[BLYP] Rb2AgVS4 (Fddd): unit-cell edge length a = 6.001 Å, cell length b = 14.149 Å, c-axis length = 24.353 Å [lab value: a = 5.82, b = 13.359, c = 23.184 Å (diffraction, on the paper's own axes)]
[vdW-DF-cx] ilmenite-type NaBiO3: unit-cell edge length a = 5.623 Å, c-axis length = 16.088 Å [lab value: a = 5.56, c = 16.02 Å (diffraction)]
[MS2] fcc Ca (Fm-3m): unit-cell edge length a = 5.529 Å [lab value: a = 5.576 Å (α (fcc), 298 K)]
[AM05] RuB2-type OsB2: unit-cell edge length a = 2.855 Å, cell length b = 4.661 Å, c-axis length = 4.058 Å [lab value: a = 2.873 Å (powder XRD, on the paper's own axes)]
[LDA] PdPb2 (I4/mcm): unit-cell edge length a = 6.801 Å, c-axis length = 5.759 Å [lab value: a = 6.84, c = 5.82 Å (CuAl2 type (C16))]
[MS2] TiOCl (Pmmn): unit-cell edge length a = 3.393 Å, cell length b = 3.776 Å, c-axis length = 8.485 Å [lab value: a = 3.365 Å (short in-plane axis, on the paper's own axes)]
[GGA-PBE] hP12-WB2 (P63/mmc): unit-cell edge length a = 3.017 Å, c-axis length = 14.060 Å [lab value: a = 2.983, c = 13.879 Å (diffraction)]
[optB88-vdW] Pb2NbO2(SeO3)2Cl (P21): unit-cell edge length a = 8.526 Å, cell length b = 5.456 Å, c-axis length = 10.768 Å, angle β between lattice vectors a and c = 111.42 deg
[rVV10] GdIr2 (Fd-3m): unit-cell edge length a = 7.679 Å [lab value: a = 7.55 Å (C15 Cu2Mg type)]
[optB88-vdW] α-Mg3Bi2 (P-3m1): unit-cell edge length a = 4.685 Å, c-axis length = 7.452 Å [lab value: a = 4.653, c = 7.39 Å (trigonal A-type rare earth oxide structure, powder XRD)]
[r²SCAN] MoPt2-type VPt2: unit-cell edge length a = 2.731 Å, cell length b = 3.824 Å [lab value: a = 2.724 Å (X-ray powder diffraction, on the paper's own axes)]
[B3LYP] BaLa2ZnO5 (I4/mcm): unit-cell edge length a = 6.983 Å, c-axis length = 11.725 Å [lab value: a = 6.909, c = 11.591 Å (diffraction)]
[GGA-PBE] In6S7 (P21/m): unit-cell edge length a = 9.255 Å, cell length b = 3.946 Å, c-axis length = 17.595 Å, angle β between lattice vectors a and c = 102.23 deg [lab value: a = 9.09, b = 3.887 Å (crystal structure determination, on the paper's own axes)]
[HSEsol] Ca4Al6WO16 (I-43m): unit-cell edge length a = 9.317 Å [lab value: a = 9.29 Å (diffraction)]
[r2SCAN+D3] CsBi4Te6 (C2/m): unit-cell edge length a = 52.054 Å, cell length b = 4.398 Å, c-axis length = 14.550 Å, angle β between lattice vectors a and c = 101.15 deg [lab value: a = 51.92, b = 4.402, c = 14.512 Å (single crystal, 293 K, single-crystal X-ray diffraction, on the paper's own axes)]
[BEEF-vdW] Ag2GeS3 (Cmc21): unit-cell edge length a = 12.087 Å, cell length b = 7.179 Å, c-axis length = 6.580 Å [lab value: a = 11.791, b = 7.079, c = 6.344 Å (diffraction, on the paper's own axes)]
[r²SCAN] Heusler Ru2VSi: unit-cell edge length a = 5.896 Å
[optB88-vdW] scheelite-type BaMoO4 (I41/a): unit-cell edge length a = 5.613 Å, c-axis length = 12.786 Å [lab value: a = 5.58, c = 12.82 Å (tetragonal)]
[r2SCAN+rVV10] NaH3Se2O6 (P21/c): unit-cell edge length a = 5.772 Å, cell length b = 4.688 Å, c-axis length = 11.557 Å, angle β between lattice vectors a and c = 118.69 deg
[vdW-DF-cx] La2S3 (Pnma): unit-cell edge length a = 7.507 Å, cell length b = 4.127 Å, c-axis length = 15.683 Å [lab value: a = 7.66, b = 4.22, c = 15.95 Å (diffraction, on the paper's own axes)]
[r2SCAN+rVV10] Y2C electride: unit-cell edge length a = 3.609 Å, c-axis length = 18.311 Å [lab value: a = 3.625, c = 17.964 Å (diffraction)]
[HSE06+D3] NaVSi2O6 pyroxene: unit-cell edge length a = 9.577 Å, cell length b = 8.632 Å, c-axis length = 5.257 Å, angle β between lattice vectors a and c = 106.56 deg [lab value: a = 9.634, b = 8.741, c = 5.296 Å (on the paper's own axes)]
[optB86b-vdW] Ba3InS4Cl (I4/mcm): unit-cell edge length a = 8.311 Å, c-axis length = 14.418 Å [lab value: a = 8.361, c = 14.381 Å (296 K, diffraction)]
[LAK] Cs2Ag2TiS4 (P42/mcm): unit-cell edge length a = 6.190 Å, c-axis length = 13.837 Å [lab value: a = 6.024, c = 13.566 Å (153 K, X-ray diffraction)]
[r2SCAN+D3] RhGa3 (P42/mnm): unit-cell edge length a = 6.463 Å, c-axis length = 6.513 Å [lab value: a = 6.481, c = 6.527 Å (powder XRD)]
[r2SCAN+D4] RuO2 (Pa-3): unit-cell edge length a = 4.838 Å [lab value: a = 4.859 Å (time-of-flight neutron powder diffraction)]
[RPBE] K3SmGa3B12S12I (P6322): unit-cell edge length a = 13.227 Å, c-axis length = 9.500 Å [lab value: a = 12.921, c = 9.318 Å (293 K, diffraction)]
[HSEsol] BaEr2CuO5 (Pnma): unit-cell edge length a = 11.938 Å, cell length b = 5.558 Å, c-axis length = 7.004 Å [lab value: a = 12.12, b = 5.613, c = 7.093 Å (diffraction, on the paper's own axes)]
[HSE] RbCuZrS3 (Cmcm): unit-cell edge length a = 3.772 Å, cell length b = 14.820 Å, c-axis length = 9.819 Å [lab value: a = 3.76 Å (single crystal, 293 K, single-crystal X-ray diffraction, on the paper's own axes)]
[r2SCANh] NaInO2 (R-3m): unit-cell edge length a = 3.230 Å, c-axis length = 16.269 Å [lab value: a = 3.235, c = 16.35 Å (CsCl2I type)]
[GGA-PBEsol] Heusler Fe2VSn: unit-cell edge length a = 5.925 Å [lab value: a = 5.959 Å (diffraction)]
[r²SCAN] Al2W3O12 (Pbcn): unit-cell edge length a = 12.607 Å, cell length b = 9.075 Å, c-axis length = 9.159 Å